Simulation summary

* PbNiRhCd (space group F-43m, #216): HISS volume 16 Å³/atom
* CaSrN12 (space group F222, #22): DFT-r2SCAN (remark: doubtful) hole mass (harmonic mean over directions) 3.618 m_e
* NiPtRu2 (space group P4mm, #99): DFT-r2SCAN calculated band gap 0.0 eV
* Ta5VC6 (space group P-3m1): DFT-r2SCAN density of states within about 0.4 eV of the Fermi level 0.343 states/eV per atom
* Al5P4As (space group I-4, #82), at a pressure of 0.5 GPa: DFT-r2SCAN volume 21 Å³/atom
* Ir4Pd2In5Ga (space group I4/mmm): DFT-r2SCAN energy of formation -0.3 eV/atom
* CdVBr4 (space group C2/m, #12): PBEsol+SOC net moment 0.5 μB/atom
* Ga2ZnPtBa (space group I-4m2, #119): PET-MAD-S 1.6 (machine-learned potential) (remark: without LO-TO splitting) top optical phonon 197 cm-1
* Sn2Zn2S2TeSe (space group Pm): r2SCAN+rVV10 (remark: without LO-TO splitting) top optical phonon 285 cm-1
* MgSc3O (space group Pm-3m): SevenNet-l3i5 (machine-learned potential) bulk modulus 101 GPa
* Zn3MgS3Te (space group Amm2, #38): DFT-PBEsol shear modulus (Hill average) 25.78 GPa, Young's modulus (Hill average) 68.17 GPa, highest zone-centre vibration of the computed cell 325.1 cm⁻¹, Poisson's ratio (Hill average) 0.322, longitudinal speed of sound in a polycrystal 4.859 km/s, transverse speed of sound in a polycrystal 2.489 km/s
* MnNbTa (space group Ima2, #46): MACE-MPA-0 (machine-learned potential) bulk modulus 213 GPa
* MoWC2 (space group Amm2, #38): DFT (LDA) density of states within about 0.2 eV of the Fermi level 0.194 states/eV per atom
* Ga5P2As3 (space group R3m, #160): PBE0+SOC calculated band gap 2.3 eV; vs measured: GaAs0.6P0.4 (alloy, F-43m): band gap = 1.91 eV (300 K)
* Cd4SeTe3 (space group Pm, #6), biaxially strained by -1% in the (001) plane: DFT-PBEsol lowest optical phonon at the zone centre (negative if imaginary) 25.04 cm⁻¹
* Al5GaN3As3 (space group P3m1, #156): r2SCAN+SOC energy of formation -0.6 eV/atom
* Hg4S3Te (space group P3m1, #156): PET-OMAD-S (machine-learned potential) (remark: without LO-TO splitting) top optical phonon 280 cm-1
* K2ThIBr5 (space group Cm): LAK (remark: doubtful: it includes the strain energy of another functional's geometry) energy of mixing from K2ThI6 and K2ThBr6 in the P-31m structure -0.139 meV/atom
* ZnRh2Mo (space group Pmmm, #47): DFT-HSE06 energy of formation -0.3 eV/atom
* GdZnAsO (space group R-3m): DFT-PBEsol volume 17 Å³/atom
* Al4NiTi (space group Amm2, #38): DFT-HSE06 density of states within about 0.2 eV of the Fermi level 0.396 states/eV per atom
* Zn3SbI3 (space group Pm, #6): r2SCAN+D3(BJ)-ATM hole mass (harmonic mean over directions) 0.274 m_e
* TiRhPtAu (space group Pmmm): PET-OMAD-S (machine-learned potential) energy of formation -0.7 eV/atom
* Sn7Ge6PbSi2 (space group Pm): SevenNet-l3i5 (machine-learned potential) transverse speed of sound in a polycrystal 1.670 km/s, elastic Debye temperature 181.8 K
* ferroelectric LiNbO3 (space group R3c), -0.5% biaxial strain in the (11-20) plane: N12 energy relative to the unstrained cell 0.573 meV/atom, mean in-plane stress, positive in tension -1.222 GPa
* AgK5O2S (space group P4/mmm, #123): SCAN+rVV10 energy of formation -1.2 eV/atom
* Hg4MgSTe4 (space group Imm2, #44), -1% [001] uniaxial strain: DFT-r2SCAN energy relative to the unstrained cell 0.209 meV/atom, uniaxial stress, positive in tension -0.202 GPa
* InZnLu2 (space group P4/mmm, #123): rev-vdW-DF2 calculated band gap 0.0 eV
* CuHfSc2 (space group P4/mmm, #123), -1% [001] uniaxial strain: DFT-r2SCAN density of states within about 0.2 eV of the Fermi level 1.032 states/eV per atom, mean Fermi velocity 2.731 10⁵ m/s, energy relative to the unstrained cell 0.620 meV/atom, uniaxial stress, positive in tension -0.860 GPa
* CTe2 (space group Pa-3, #205): rev-vdW-DF2 (remark: without LO-TO splitting) top optical phonon 1059 cm-1
* Zr2Se (space group P63/mmc, #194), under biaxial strain of +1.5% in the (11-20) plane, other dimensions fixed: PET-MAD-S 1.6 (machine-learned potential) (remark: without LO-TO splitting) top optical phonon 212 cm-1
* ReW2TaP4 (space group P-6m2, #187): mBEEF density of states within about 0.2 eV of the Fermi level 0.452 states/eV per atom